When CsAg3Br4 (space group Pm-3m) is calculated with r2SCAN+D3(BJ) (remark: doubtful: it includes the strain energy of another functional's geometry), the enthalpy of mixing ΔH_mix from the Fm-3m end members AgBr and CsBr is 272.6 meV/atom.
When YLaAl2Si2 (space group P-3m1) is calculated with WC, the mean density of states in a window of roughly ±0.2 eV centred on E_F is 0.254 states/eV per atom.
When Sr3Fe2O5 (space group Immm) (P = 6 GPa) is calculated with PBEsol (remark: doubtful), the frequency of the lowest Γ-point optical mode (negative values denote imaginary frequencies) is 95.87 cm⁻¹.
We ran PBEsol on MgCd2ZnO4 (space group P3m1) and found that its polycrystalline shear modulus in the Voigt-Reuss-Hill approximation is 25.22 GPa, its VRH Young's modulus is 70.38 GPa, its elastic constant C11 is 140.8 GPa, its elastic constant C12 is 87.79 GPa, its elastic constant C13 is 94.22 GPa and its elastic constant C33 is 186.9 GPa.
We ran HSE06 on Rb3TeO3F3 (space group R3) and found that its calculated direct band gap is 4.669 eV.
When KH2I (space group Pmmn) is calculated with HSE06+D3, the frequency of the lowest Γ-point optical mode (negative values denote imaginary frequencies) is -179.0 cm⁻¹.
When Zr3InB (space group Pm-3m) is calculated with WC, the mean density of states in a window of roughly ±0.2 eV centred on E_F is 0.607 states/eV per atom.
We ran HISS on Sc2TiN3 (space group P-3m1) and found that its calculated energy gap is 0.00 eV.
We ran PET-OMAD-S (machine-learned potential) on BeCdSn2P4 (space group I-4) and found that its elastic constant C44 is 44.49 GPa, its Poisson's ratio (Hill) is 0.290, its longitudinal acoustic velocity (polycrystalline average) is 5.007 km s⁻¹, its isotropic aggregate V_S is 2.725 km s⁻¹ and its Debye temperature from elastic constants is 322.4 K.
When HgTe (space group P42/mnm) is calculated with PBEsol+D3(BJ) (remark: without LO-TO splitting), the highest-frequency Γ mode without LO–TO splitting is 152 cm⁻¹. When HgTe (zinc blende, F-43m) is measured, the highest zone-centre phonon is 116 cm⁻¹ (film, 1.5 K, resonant Raman scattering).
When Au2CuAl (space group Cmmm) is calculated with PBEsol (remark: doubtful: it relaxed to a cell whose proportions differ from the given one's by over 8%), the ħω_p,c is 7.834 eV, the (ρλ)_avg over directions is 8.931 10⁻¹⁶ Ω m², the product of resistivity and electron mean free path in the ab plane is 8.768 10⁻¹⁶ Ω m², the ρ_0λ along c is 9.275 10⁻¹⁶ Ω m², the Poisson's ratio (Hill) is 0.407 and the longitudinal acoustic velocity (polycrystalline average) is 3.852 km s⁻¹.
We ran WC on WSn (space group P6/mmm) and found that its mean density of states in a window of roughly ±0.2 eV centred on E_F is 0.573 states/eV per atom.
We ran rVV10 on Sc2In2Se5S (space group Cm) (cell parameters taken from Y2In2Se5S) and found that its frequency of the lowest Γ-point optical mode (negative values denote imaginary frequencies) is 30.78 cm⁻¹.
We ran M06 on KAuH2 (space group Immm) and found that its calculated direct band gap is 2.863 eV.
We ran PBEsol on PdPt2Bi2 (space group R-3m) (+1% biaxial strain in the (0001) plane) and found that its frequency of the lowest Γ-point optical mode (negative values denote imaginary frequencies) is 77.90 cm⁻¹.
When Nb4N5 (space group I4/m) is calculated with r²SCAN, the length of lattice vector a is 6.883 Å, the lattice parameter c is 4.278 Å, the crystallographic density D_x is 7.238 g/cm³, the mean nearest-neighbour (NN) spacing is 2.110 Å, the minimum distance from N to its nearest neighbors is 2.080 Å and the maximum first-shell bond length around nitrogen is 2.213 Å. As measured, it has a = 6.873, c = 4.298 Å (diffraction).